DFT results

According to PBE, tetragonal Al$_{2}$LuLaO$_{6}$ (I$\bar{4}$2m, no. 121) ((001) in-plane biaxial strain of +1%) has a cell volume per atom of 10.8 Å3/atom. According to PBEsol, rock-salt zirconium mononitride has a cell volume per atom of 11.8 Å3/atom. In the lab, it shows a volume of 11.99 Å³/atom (diffraction). At the PET-OMAD-S (machine-learned potential) level, GaInSb2 (C2/m) shows a cell volume per atom of 24.7 Å3/atom. According to PBEsol, monoclinic Ta$_{2}$O$_{5}$ (tantala) (C2/m, no. 12) (C2 before optimization) has a cell volume per atom of 17.9 Å3/atom. Experiment gives Ta2O5 (Pmmm) a volume of 12.73 Å³/atom (diffraction). According to PET-OMat-S (machine-learned potential), Pd (palladium) (under 20 GPa pressure) has a cell volume per atom of 13.9 Å3/atom. As measured, Pd (Fm-3m) at ambient pressure has a volume of 14.75 Å³/atom (diffraction). At the PBE level, InSb (Pmmn) (-1% uniaxial strain along [010]) shows a cell volume per atom of 28.1 Å3/atom. Experiment gives unstrained InSb (F-43m) a volume of 33.98 Å³/atom (diffraction). At the PBEsol level, rhombohedral AgLaO$_{2}$ (R$\bar{3}$m, no. 166) (-1% [0001] uniaxial strain) shows a cell volume per atom of 18.8 Å3/atom. According to PBE, hexagonal PbRh$_{6}$Ge (P$\bar{6}$m2, no. 187) ((0001) in-plane biaxial strain of +1.2%) has a cell volume per atom of 15.5 Å3/atom.